DFT results

Crystal & Symmetry & System & Functional & Remark & Top optical phonon [cm-1] & experimental value \\
\hline
tetragonal Br$_2$Cl$_4$Rb$_2$Ti & No. 87 & on the lattice of Rb2ZrCl4Br2 & r²SCAN & without LO-TO splitting & 331 & - \\
cubic Br$_6$Fr$_2$KY & No. 225 & - & r²SCAN & without LO-TO splitting & 200 & - \\
monoclinic BrClH$_2$Na$_4$O$_2$ & No. 6 & - & CAM-B3LYP & without LO-TO splitting & 3829 & - \\
rhombohedral ordered Cd$_{0.5}$Hg$_{0.5}$S & No. 160 & - & HSE & without LO-TO splitting & 294 & - \\
orthorhombic Hg$_2$MgTe$_3$ & No. 44 & at 6 GPa & HSE & without LO-TO splitting & 303 & - \\
hexagonal CsLiTe & No. 187 & - & PBEsol+D3(BJ) & without LO-TO splitting & 369 & - \\
wurtzite GaP & No. 186 & +1.5% biaxial strain in the (11-20) plane & BLYP & without LO-TO splitting & 323 & unstrained GaP (zinc blende, F-43m): highest zone-centre phonon 367 cm⁻¹ (Raman spectroscopy) \\
Rh2NiZn4 & I4/mmm & - & HSE & without LO-TO splitting & 287 & - \\
hexagonal AsCuLa & No. 194 & - & PET-MAD-S 1.6 (machine-learned potential) & without LO-TO splitting & 204 & - \\
cubic Mo$_3$Ni & No. 223 & - & r²SCAN & without LO-TO splitting & 286 & - \\
rhombohedral ordered Mg$_{0.2}$Cd$_{0.8}$Se & No. 160 & +2.4% biaxial strain in the (0001) plane & PET-OMAD-S (machine-learned potential) & without LO-TO splitting & 284 & - \\
CuAuCdSiTe4 & I-4 & - & PET-OMAD-S (machine-learned potential) & without LO-TO splitting & 336 & - \\
hexagonal Cu$_6$SiZn & No. 187 & - & PET-MAD-S 1.6 (machine-learned potential) & without LO-TO splitting & 277 & - \\
cubic Co$_2$GaGe & No. 225 & +4.5% biaxial strain in the (001) plane, other dimensions held & MACE-MPA-0 (machine-learned potential) & without LO-TO splitting & 171 & - \\
Zr2Sn & I4/mmm & - & PET-OMat-S (machine-learned potential) & without LO-TO splitting & 188 & - \\
LaInSe2 & R3m & on the lattice of YInSe2 & GGA-PBEsol & without LO-TO splitting & 170 & - \\
orthorhombic AlAsGa$_2$P$_2$ & No. 44 & - & GGA-PBEsol & without LO-TO splitting & 428 & - \\
cubic InN & No. 216 & -2.4% biaxial strain in the (001) plane & r²SCAN & without LO-TO splitting & 488 & InN (F-43m): highest zone-centre phonon 457 cm⁻¹ (film, Raman scattering) \\
orthorhombic CHf$_2$NTi$_2$ & No. 65 & - & PET-OMAD-S (machine-learned potential) & without LO-TO splitting & 647 & - \\
orthorhombic Al$_2$InMg$_3$Y$_6$ & No. 71 & +3% shear strain between [010] and [001] & PET-OMAD-S (machine-learned potential) & without LO-TO splitting & 247 & - \\
monoclinic Ge$_3$PbSi$_3$Sn & No. 6 & - & GFN1-xTB (tight binding) & without LO-TO splitting & 327 & - \\
RuRhPtAl3 & Amm2 & -3% biaxial strain in the (001) plane & r²SCAN & without LO-TO splitting & 397 & - \\
tetragonal CaLi$_2$OTe & No. 123 & - & GGA-PBEsol & doubtful: two programs disagree under PBEsol; without LO-TO splitting & 384 & - \\
tetragonal ordered MgGe$_{0.5}$Si$_{0.5}$As$_2$ & No. 82 & on the lattice of Mg2SnSiAs4 & GGA-PBEsol & without LO-TO splitting & 353 & - \\